Benchmark for C4H4AgF4N2NbO (Cmce)

Volume: calculated: r2SCAN+rVV10 11.82 Å³/atom | expt.: 12.34 Å³/atom (296 K, diffraction)